| crystal | space group | case | theory | remark | result | measured |
|---|---|---|---|---|---|---|
| fcc Ar | Fm-3m | at 4 GPa | rVV10 | - | calculated band gap 8.89 eV | Ar (Fm-3m) at ambient pressure: band gap 14.2 eV (exciton series limit in absorption and reflection) |
| CsCl-type RhIn | - | (110) in-plane biaxial strain of -0.5% | PBEsol | - | D(E) averaged from about 0.2 eV below to about 0.2 eV above EF 0.601 states/eV per atom; average band velocity magnitude at EF 3.820 10⁵ m/s; E_strained − E_unstrained 0.674 meV per atom; mean in-plane stress σ∥ (positive = tensile) -1.263 GPa | - |
| MnPt7 | I4/mmm, No. 139 | - | PBEsol | - | ρ 19.98 g/cm³; mean nearest-neighbour (NN) spacing 2.724 Å; a-axis lattice constant 3.891 Å; c-axis length 15.60 Å; mean bond length between the Pt site and its 8 nearest neighbours 2.737 Å | - |
| RuF2I2 | Cmmm | - | r2SCAN+rVV10 | not the ground state; doubtful: it relaxed to a cell whose proportions differ from the given one's by over 8% | harmonic average of the effective mass of holes over crystal directions 0.899 m_0; isotropic shear modulus μ (Hill approximation) 11.37 GPa; isotropic Young's modulus in the Voigt–Reuss–Hill (VRH) scheme 28.68 GPa; max. atomic spin moment ms 1.559 μ_B; Hill-averaged Poisson ratio 0.261 | - |
| In4AlN4As | R3m, No. 160 | -2.4% strain applied along the [0001] axis | PBEsol | - | V/N 16.3 Å3/atom | - |
| MgSn3O4 | P4mm, No. 99 | - | GW (G0W0@r2SCAN) | - | calculated band gap 0.97 eV | - |
| TlIrS2 | P6_3/mmc, No. 194 | using the CsIrS2 cell parameters | HSE06 | - | CBM effective mass 0.56 m_0 | - |
| Rb3CoH6 | Fm-3m, No. 225 | (111) in-plane biaxial strain of +1.2% | MS2 | - | V/N 15.7 Å3/atom | - |
| Au4SnGeSb2 | Imma, No. 74 | Imma configuration, 46% heteroatomic pairs | r2SCAN | - | D(E) averaged from about 0.4 eV below to about 0.4 eV above EF 0.400 states/eV per atom; ΔE relative to the P2/m configuration 1.044 meV per atom | - |
| BaSi2 | P4332 | +2.4% biaxial strain in the (001) plane, other dimensions held | HSE06 | - | calculated band gap 0.36 eV | unstrained BaSi2 (Pnma): band gap 1.3 eV |
| CaAu2GeS2Se2 | P2_12_12, No. 18 | - | HSE06 | - | calculated direct band gap 2.046 eV | - |
| Fe2Co2Cu5Au3 | Cm, No. 8 | - | EAM (force field) | - | bulk modulus B0 122 GPa | - |
| moganite (silica) | - | +3% strain applied along the [100] axis | PBEsol | - | CBM effective mass 0.51 m_0 | SiO2 (amorphous): electron mass 0.5 m_e (film, tunnelling effective mass, thermally grown thin oxide, Fowler-Nordheim tunnelling) |
| In5GaAs4Sb2 | Pmm2, No. 25 | - | PET-MAD-S 1.6 (machine-learned potential) | - | bulk modulus B0 52 GPa | - |
| Rb2K2MgP2 | R-3m, No. 166 | - | M06-2X | - | calculated direct band gap 2.776 eV | - |
| FePt2Ga | I4/mmm | - | PET-OMat-S (machine-learned potential) | - | E_form -0.39 eV atom⁻¹ | - |
| Lu4FeMg3 | P4/mmm, No. 123 | - | r2SCAN | - | D(E) averaged from about 0.2 eV below to about 0.2 eV above EF 0.504 states/eV per atom; isotropic shear modulus μ (Hill approximation) 35.37 GPa; isotropic Young's modulus in the Voigt–Reuss–Hill (VRH) scheme 87.54 GPa; elastic constant C11 119.9 GPa; elastic constant C12 16.73 GPa; elastic constant C13 39.84 GPa | - |
| Mo2Ta2S5Te3 | P3m1, No. 156 | - | PBEsol+SOC | doubtful | net magnetization 0.01 μB/atom | - |
| Ni4Rh | I4/m | - | SevenNet-l3i5 (machine-learned potential) | - | bulk modulus B0 236 GPa | - |
| MnAlB | C2/m | +1.2% biaxial strain in the (001) plane | PBEsol+DMFT | - | highest long-lived on-site d-electron moment in the paramagnetic (PM) phase 0.209 μ_B; largest instantaneous d-electron local moment 1.886 μ_B; quasiparticle mass enhancement factor m*/mb 1.361 | - |
| Y3RuPb3Ge2 | P-62m | on the lattice of Y3RuGa3Ge2 | r2SCAN+SOC | - | calculated band gap 0.00 eV | - |
| N-niobium(V) oxide | C2/m, No. 12 | (001) in-plane biaxial strain of -2% | CHGNet 0.3.0 (machine-learned potential) | - | E_strained − E_unstrained 11.82 meV per atom; mean in-plane stress σ∥ (positive = tensile) -6.411 GPa | - |
| InAl4As4Sb | R3m, No. 160 | (0001) in-plane biaxial strain of -0.5% | HSE06 | - | calculated band gap 1.33 eV | - |
| vanadium carbide | P6_3/mmc, No. 194 | initialized in the wurtzite phase | MS1 | - | E_form -0.31 eV atom⁻¹ | VC (Fm-3m): formation enthalpy -100.83 kJ/mol (298 K) |
| NbNi2Al8 | Immm, No. 71 | (100) in-plane biaxial strain of +4.5% | r2SCAN | - | largest Ni–ligand distance in the first coordination shell 2.830 Å; lattice strain perpendicular to the (100) planes -3.628 % | - |
| TaNi4 | R-3m, No. 166 | - | LDA | doubtful: it includes the strain energy of another functional's geometry | E_form 0.18 eV atom⁻¹ | - |
| Ag2PbGeO4 | P-6m2, No. 187 | - | r2SCAN | - | CBM effective mass 0.54 m_0 | - |
| CoPdNi2Si4 | Pm | +1.5% biaxial strain in the (001) plane | HSE06 | - | calculated band gap 0.00 eV | - |
| TaRh | Pm-3m | - | LAK | - | E_form -0.23 eV atom⁻¹ | - |
| orthorhombic zinc silicon nitride | Pna2_1, No. 33 | strained +4.5% in shear between [001] and [100] | PBEsol | - | CBM effective mass 0.33 m_0 | - |
| Na5FCl4 | I4/mmm, No. 139 | - | r2SCAN | - | harmonic average of the effective mass of holes over crystal directions 2.020 m_0 | - |
| Pb3Zn3Se5Te | P3m1 | - | HSE06 | doubtful: it includes the strain energy of another functional's geometry | E_form -0.55 eV atom⁻¹ | - |